Computed values

Within DFT (PBE), CoPdNi2Ge4 (space group Pm) is found to have an energy of formation of -0.26 eV/atom.
TaWMo2P4 (space group Amm2) was studied in DFT (PBEsol), where its density of states within about 0.2 eV of the Fermi level equals 0.455 states/eV per atom.
Within r2SCAN meta-GGA, HgGa2S4 (space group No. 40) is found to have a longest distance from S to its first shell of neighbours of 2.548 Å.
Within PET-MAD-S 1.6 (machine-learned potential), YN (space group No. 194) is found to have a volume of 17.2 Å³/atom. As measured, YN (Fm-3m) has a volume of 14.65 Å³/atom (diffraction).
Within r²SCAN+D3(BJ), BiSbSeTe2 (space group No. 160) is found to have a volume of 31.8 Å³/atom.
CuIn4 (space group C2/m) (at 1.5 GPa) was studied in DFT (PBE), where its volume equals 23.3 Å³/atom.
Ga3SbS4 (space group No. 139) (-1.5% biaxial strain in the (001) plane) was studied in DFT (PBE), where its volume equals 20.0 Å³/atom.
Within DFT-LDA, a sheet of HfZrAs2I2 is found to have an electron affinity of 4.00 eV.
Within DFT-LDA, gray Se (+3% biaxial strain in the (0001) plane) (remark: doubtful: it relaxed to a cell whose proportions differ from the given one's by over 8%) is found to have a volume of 23.9 Å³/atom. Experimentally, unstrained Se (P3121) has a volume of 26.10 Å³/atom (diffraction).
Sn (space group No. 139) was studied in DFT (PBE) (remark: doubtful), where its shear modulus (Hill average) equals 16.57 GPa, its Young's modulus (Hill average) equals 42.41 GPa, its elastic constant C11 equals 51.14 GPa, its elastic constant C12 equals 22.73 GPa, its elastic constant C13 equals 19.20 GPa and its elastic constant C33 equals 65.30 GPa. Measurements on Sn (I41/amd) find a shear modulus of 20.8 GPa (polycrystal, rolled). Measurements on Sn (tetragonal, I41/amd) find a Young's modulus of 49.9 GPa.
Within DFT-LDA, α-Ta2C (space group P-3m1) (-1% biaxial strain in the (0001) plane) (remark: without LO-TO splitting) is found to have a top optical phonon of 694 cm-1.
Within DFT (PBE), Au is found to have a density of states within about 0.2 eV of the Fermi level of 0.286 states/eV per atom, a mean Fermi velocity of 13.59 10⁵ m/s, a shear modulus (Hill average) of 23.46 GPa, a Young's modulus (Hill average) of 66.68 GPa, an elastic constant C11 of 156.3 GPa and an elastic constant C12 of 134.2 GPa. In the lab, Au (Fm-3m) shows a shear modulus of 27 GPa, a Young's modulus of 80 GPa (fcc, 293 K), a C11 of 186 GPa (fcc) and a C12 of 157 GPa (single crystal, 298 K, adiabatic).
Within PBE+U, CsZnMnF6 (space group No. 74) is found to have a volume of 16.6 Å³/atom.
AuAgSn2In2 (space group P-6m2) was studied in PET-OMat-S (machine-learned potential), where its elastic constant C11 equals 68.34 GPa, its elastic constant C12 equals 70.92 GPa, its elastic constant C13 equals 35.37 GPa, its elastic constant C33 equals 77.11 GPa and its elastic constant C44 equals 4.89 GPa.
cubic BaZrO3 (+3% biaxial strain in the (001) plane) was studied in RPBE, where its energy relative to the unstrained cell equals 23.25 meV/atom and its mean in-plane stress, positive in tension equals 7.661 GPa.
WSiC2 (space group No. 186) (-2% biaxial strain in the (0001) plane) was studied in r2SCAN meta-GGA, where its density of states within about 0.2 eV of the Fermi level equals 0.383 states/eV per atom.
Within DFT (PBE), ZrN (space group No. 187) is found to have a density of states within about 0.2 eV of the Fermi level of 0.771 states/eV per atom, a mean Fermi velocity of 3.086 10⁵ m/s, a shear modulus (Hill average) of 115.7 GPa, a Young's modulus (Hill average) of 295.9 GPa, an elastic constant C11 of 407.5 GPa and an elastic constant C12 of 140.6 GPa. In experiments on ZrN (Fm-3m), the shear modulus is 160 GPa. In experiments on ZrN (cubic, Fm-3m), the Young's modulus is 500 GPa.
Hg6S3Se2Te (space group No. 156) was studied in Stillinger-Weber (force field) (remark: without LO-TO splitting), where its top optical phonon equals 338 cm-1.
Within AM05, MgTe (space group No. 225) is found to have a hole mass (harmonic mean over directions) of 0.435 m_e.
BaS2 (space group No. 15) (+1% biaxial strain in the (001) plane) was studied in HSE06@PBE, where its calculated smallest direct gap equals 2.675 eV.
PtNi3GeSi3 (space group No. 6) (+1.5% biaxial strain in the (010) plane) was studied in DFT (PBEsol), where its lattice constant a equals 5.346 Å, its lattice constant b equals 3.366 Å, its lattice constant c equals 5.817 Å, its density equals 8.377 g/cm³, its mean distance to the nearest neighbour equals 2.326 Å and its shortest distance from Ge to its first shell of neighbours equals 2.306 Å.
ZrMnAuIn (space group No. 99) (+1% biaxial strain in the (110) plane) was studied in SevenNet-l3i5 (machine-learned potential) (remark: doubtful: it relaxed to a cell whose proportions differ from the given one's by over 8%), where its energy relative to the unstrained cell equals 1.526 meV/atom and its mean in-plane stress, positive in tension equals 1.291 GPa.
CdZnS2 (space group No. 156) was studied in r2SCAN meta-GGA, where its lattice constant a equals 3.965 Å, its lattice constant c equals 19.73 Å, its density equals 4.486 g/cm³ and its mean distance to the nearest neighbour equals 2.398 Å.
PdS2 (space group No. 205) (on the lattice of PdSe2) was studied in DFT (PBE), where its mean distance to the nearest neighbour equals 2.270 Å and its mean distance from the S site to its 4 nearest neighbours equals 2.522 Å.
MgZn3O4 (space group No. 25) (+1.6% uniaxial strain along [100]) was studied in PBE+U, where its mean electron mass equals 0.25 m_e.
Within DFT (PBE), In2GaAl3N6 (space group No. 8) (-2.4% biaxial strain in the (001) plane) is found to have an energy relative to the unstrained cell of 14.15 meV/atom and a mean in-plane stress, positive in tension of -7.693 GPa.
Within MACE-MPA-0 (machine-learned potential), Fe2SnGe (space group No. 187) is found to have an energy of formation of -0.01 eV/atom.
Within PET-OMat-S (machine-learned potential), IrRh (space group No. 47) is found to have a volume of 14.3 Å³/atom.
Ni4GeSi3 (space group No. 146) (+3% biaxial strain in the (10-10) plane) was studied in LDA (VWN), where its density of states within about 0.2 eV of the Fermi level equals 0.398 states/eV per atom.
Pb2STe (space group No. 123) was studied in DFT (PBE), where its volume equals 31.5 Å³/atom.
Within DFT (PBE), SnSi5Ge6 (space group P-4m2) (+2.25% shear strain between [110] and [001]) (remark: doubtful: the gap is so narrow that the bands may be inverted) is found to have a mean electron mass of 0.13 m_e.
Within MACE-MPA-0 (machine-learned potential), AuCu3-type LaPb3 is found to have a lowest optical phonon at the zone centre (negative if imaginary) of 46.30 cm⁻¹.